Computed values

crystal; symmetry; system; method; remark; result; lab value
cubic dilithium sulfide; Fm-3m; at the lattice parameters of Li2Se; DFT-PBEsol; without LO-TO splitting; top optical phonon 318 cm⁻¹; unstrained Li2S (Fm-3m): highest zone-centre phonon = 373 cm⁻¹ (powder, Raman spectroscopy)
cubic HfPtSi; F-43m; -; DFT-PBEsol; -; volume 18.3 Å³ per atom; HfPtSi (Pnma): volume = 15.91 Å³/atom (diffraction)
LuBiO3; I4/mcm; -; WC; doubtful: it includes the strain energy of another functional's geometry; energy of formation -1.63 eV per atom; -
21R-carborundum; -; uniaxial strain ε = +4.5% along [0001]; DFT-PBEsol; -; volume 10.7 Å³ per atom; unstrained SiC (P3m1): volume = 10.35 Å³/atom (diffraction)
rhombohedral MnCo3Ni; R3m; P = 4 GPa; PET-OMat-S (machine-learned potential); -; volume 10.3 Å³ per atom; -
rhombohedral YCo3B4O12; R32; -; PBE+U; -; energy of formation -2.37 eV per atom; -
trigonal ScAl2N3; P3m1; -; WC; -; theoretical band gap 2.86 eV; -
orthorhombic lead metastannate; Amm2; -; GW (G0W0 from PBE); -; theoretical smallest direct gap 3.656 eV; PbSnO3 (Fd-3m): band gap = 2.8 eV (powder, UV-vis diffuse reflectance)
SnTiN2; R-3m; at 15 GPa; DFT-PBEsol; -; volume 11.1 Å³ per atom; -
Heusler TiFe2Sn; Fm-3m; +1% biaxial strain in the (001) plane, other dimensions held; DFT-PBE; doubtful; density of states within about 0.2 eV of the Fermi level 0.139 states/eV per atom; -
tetragonal CaMnFeBi2; I-4m2; -; DFT-PBEsol; -; net moment 0.99 μB per atom; -
MnBi2Te4; R-3m; -1.5% biaxial strain in the (0001) plane; rev-vdW-DF2; -; "lattice constant a 4.253 Å; lattice constant c 41.67 Å; density 7.502 g/cm³; mean distance to the nearest neighbour 2.981 Å; shortest distance from Bi to its first shell of neighbours 3.047 Å; longest distance from Bi to its first shell of neighbours 3.288 Å"; unstrained MnBi2Te4 (R-3m): a = 4.334, c = 40.91 Å (diffraction)